Computed values

formula  symmetry  theory  average volume per atom [Å3/atom]  lab value
antifluorite potassium oxide  #225  PBEsol  21.3  volume 22.22 Å³/atom (diffraction)